Static dielectric constant, by material and method

### grossite (CaAl4O7)
| source | value | notes |
|---|---|---|
| r²SCAN0 | 8.4 | calculated |
| DFT-r2SCAN | 8.66 | calculated |
| DFT-PBEsol | 14.11 | calculated |
| experiment | 8.45 | powder, microwave dielectric measurement |

### Sr2ZnTeO6 (C2/m)
| source | value | notes |
|---|---|---|
| DFT-r2SCAN | 16.9 | calculated |
| r²SCAN+D4 | 16.36 | calculated |
| DFT-PBEsol | 18.49 | calculated |
| experiment | 14.1 | powder |

### γ-MnS (P63mc)
| source | value | notes |
|---|---|---|
| r²SCAN+rVV10, with HSE06's ε∞ | 7.5 | calculated |
| r²SCAN and HSE06 | 7.61 | calculated |
| experiment | 8.2 | γ |

### Aurivillius-phase SrBi2Ta2O9 (Cmc21)
| source | value | notes |
|---|---|---|
| DFT-r2SCAN | 75.5 | calculated |
| DFT-HSE06 | 72.3 | calculated |
| experiment | 180 | Aurivillius, 298 K, approximate value |
| experiment | 200 | - |

### BaEr2CuO5 (Pnma)
| source | value | notes |
|---|---|---|
| DFT-PBEsol | 20.4 | calculated |
| BLYP | 23.8 | calculated |
| DFT (LDA) | 20.6 | calculated |
| experiment | 13.5 | ceramic, microwave frequency |

### C-type Tm2O3
| source | value | notes |
|---|---|---|
| DFT-r2SCAN | 12.2 | calculated |
| experiment | 12.6 | cubic, bulk value |

### trigonal Se
| source | value | notes |
|---|---|---|
| r²SCAN and r²SCAN+rVV10 | 11.8 | calculated |
| experiment | 8.5 | hexagonal (grey, metallic), at 3.3 cm wavelength |

### orthorhombic CaTiO3
| source | value | notes |
|---|---|---|
| DFT-PBEsol | 505.5 | calculated |
| experiment | 165 | 293 K, approximate value |
| experiment | 167.7 | ceramic, 298 K, at 1 MHz |
| experiment | 162 | at microwave frequency |
| experiment | 170 | ceramic, approximate |

### K2SO4 (Pnma)
| source | value | notes |
|---|---|---|
| DFT-r2SCAN | 6.2 | calculated |
| experiment | 5.9 | 293 K |
| experiment | 6.4 | 295 K, dielectric measurement at 2 MHz |
| experiment | 6.09 | single crystal, along optical axis of least refractive index |
| experiment | 5.68 | single crystal, along optical axis of middle refractive index |

### perovskite DyFeO3
| source | value | notes |
|---|---|---|
| DFT-PBEsol | 56.3 | calculated |
| DFT-HSE06 | 25.6 | calculated |
| DFT-PBE | 53 | calculated |
| experiment | 24.2 | along b, 2 K, LCR meter at 27 kHz |

### chalcopyrite CuGaS2 (I-42d)
| source | value | notes |
|---|---|---|
| DFT-PBEsol | 11.2 | calculated |
| DFT-HSE06 | 8.75 | calculated |
| DFT-r2SCAN | 9.76 | calculated |
| experiment | 9.53 | average over crystal directions |

### SrBi2Ta2O9 (Cmc21)
| source | value | notes |
|---|---|---|
| r²SCAN and r²SCAN+rVV10 | 34.3 | calculated |
| experiment | 200 | - |
| experiment | 180 | orthorhombic, ceramic, 298 K, approximate |